Computed values

Nd₃O₇Ta (No. 20); r2SCAN; hole Fröhlich coupling constant 4.17; E_bind of the hole polaron 303 meV; average LO phonon energy 68 meV
K2Pb2Ge2O7 (P-3), electrons; r2SCAN + SOC; Seebeck coefficient at 900 K and a carrier concentration of 1e+18 cm⁻³ -657 μV K⁻¹; Seebeck coefficient at 900 K and a carrier concentration of 1e+19 cm⁻³ -459 μV K⁻¹; Seebeck coefficient at 900 K and a carrier concentration of 1e+20 cm⁻³ -267 μV K⁻¹; Seebeck coefficient at 900 K and a carrier concentration of 1e+21 cm⁻³ -113 μV K⁻¹
Cl₂Co₃O₁₀Se₄ (No. 12); r2SCAN+U; cv at 298 K 0.521 J g⁻¹ K⁻¹
BaO₆TeTi (No. 163); r2SCAN; rms vibrational amplitude of barium along a single axis at T = 298 K 0.099 angstrom; rms vibrational amplitude of titanium along a single axis at T = 298 K 0.085 angstrom; rms vibrational amplitude of tellurium along a single axis at T = 298 K 0.073 angstrom; rms vibrational amplitude of oxygen along a single axis at T = 298 K 0.098 angstrom
BRbS₃ (No. 14); r2SCAN; cell volume per atom 23.9 Å³/atom; vs lab value: volume 23.33 Å³/atom (diffraction)
CaMgPt (No. 62); r2SCAN (remark: without LO-TO splitting); highest-frequency Γ mode without LO–TO splitting 268 1/cm
rhombohedral Cr₂S₃; PBEsol+U; high-frequency dielectric constant 14.6; ionic contribution to the dielectric constant 2.94; refr. index 3.83; birefringence Δn 0.041; below-gap reflectance 0.343; electronic part of the polarisability (αel) 16.7 Å³ per formula unit
D0a NbNi₃; r2SCAN; a-axis resistivity at 300 K 21 μΩ·cm; b-axis resistivity at 300 K 19 μΩ·cm; electrical resistivity along the c axis at 300 K 44 μΩ·cm
Ca₆GaN₅ (No. 193); r2SCAN; mean on-site interatomic force constant (IFC) for Ca 123 N/m; mean on-site interatomic force constant (IFC) for Ga 320 N/m; mean on-site interatomic force constant (IFC) for N 151 N/m
RbPSeS2 (Immm), at 300 K; r2SCAN+rVV10; frequency below which phonons contribute 50% of κL in 100 nm grains 38 1/cm; frequency below which phonons contribute 90% of κL in 100 nm grains 306 1/cm
CdBr2 (R-3m); r2SCAN+rVV10; Cd-projected ⟨ωph⟩ 95 1/cm; Br-projected ⟨ωph⟩ 109 1/cm
NbO₈RhSr₄ (No. 65), hole transport; r2SCAN + SOC; largest ratio of power factor to scattering time at 300 K 9.5 ×10¹⁰ W/(m K² s); largest ratio of power factor to scattering time at 600 K 15 ×10¹⁰ W/(m K² s); largest ratio of power factor to scattering time at 900 K 17 ×10¹⁰ W/(m K² s)
MgAgAs-type AuErSn, electron carriers; r2SCAN + SOC (remark: The undoped crystal's own electrons and holes change the coefficient by 10 μV/K or more up to 10²⁰ per cm³ at 300 K, up to 10²⁰ at 600 K and up to 10²⁰ at 900 K, and the second set's often at heavier doping and lower temperature too. Those values hang on the overlap, and on giving electrons and holes the same relaxation time. r2SCAN can close a real gap. In the DFT code and without spin-orbit coupling, HSE06 gives these bands a gap of 0.20 eV); peak relaxation-time-normalized power factor at 600 K with S at least 100 μV K⁻¹ in absolute value 32 ×10¹⁰ W/(m K² s)
La₄OSe₆V (No. 186), at 300 K; r2SCAN; frequency below which phonons contribute 50% of κL in 100 nm grains 58 1/cm; frequency below which phonons contribute 90% of κL in 100 nm grains 143 1/cm
monoclinic AsSi (No. 12), at 300 K; r2SCAN+rVV10; a-axis lattice thermal conductivity 7.2 W/(m K); b-direction phonon thermal conductivity kph 56 W/(m K); lattice thermal conductivity κl in the c direction 10 W/(m K)
Ba₂O₆TaY (No. 87); r2SCAN (remark: without LO-TO splitting); highest-frequency Γ mode without LO–TO splitting 815 1/cm
La2CuN2F2 (I4/mmm), at 600 K; r2SCAN; median mean free path Λ of thermal energy carriers 6.4 nm; median vg (heat carriers) 2.8 km/s; thermal-conductivity-weighted median phonon lifetime 2.6 ps
BSe (No. 166); r2SCAN+rVV10; B-projected ⟨ωph⟩ 622 1/cm; Se-projected ⟨ωph⟩ 196 1/cm
CrTaO4 (I41md); r2SCAN+U; formation energy per atom -2.88 eV per atom
O₃SnTa (No. 5), hole transport; HSE06 + SOC; Seebeck coefficient at 300 K and a carrier concentration of 1e+18 cm⁻³ 29 μV K⁻¹; Seebeck coefficient at 300 K and a carrier concentration of 1e+19 cm⁻³ 145 μV K⁻¹; Seebeck coefficient at 300 K and a carrier concentration of 1e+20 cm⁻³ 51 μV K⁻¹; Seebeck coefficient at 300 K and a carrier concentration of 1e+21 cm⁻³ 21 μV K⁻¹
P₅Pr (No. 11), at 600 K; r2SCAN; frequency below which phonons contribute 50% of κL in 100 nm grains 67 1/cm; frequency below which phonons contribute 90% of κL in 100 nm grains 160 1/cm
Bi2Ge3Se6 (R3m); HSE06 + SOC; intrinsic thermopower at 300 K with a scattering rate proportional to the density of states 10 μV K⁻¹; intrinsic thermopower at 600 K with a scattering rate proportional to the density of states 24 μV K⁻¹; intrinsic thermopower at 900 K with a scattering rate proportional to the density of states 31 μV K⁻¹
IrLi₄O₅ (No. 2); r2SCAN; net magnetic moment μ 0.00 μ_B/atom
MgCrV(PO4)2F2 (P-1), at 600 K; r2SCAN+U; κL ∥ a (within one 100 nm grain) 3.4 W/(m K); κL ∥ b (within one 100 nm grain) 4.6 W/(m K); lattice thermal conductivity along the c axis within a single 100 nm grain 3.0 W/(m K)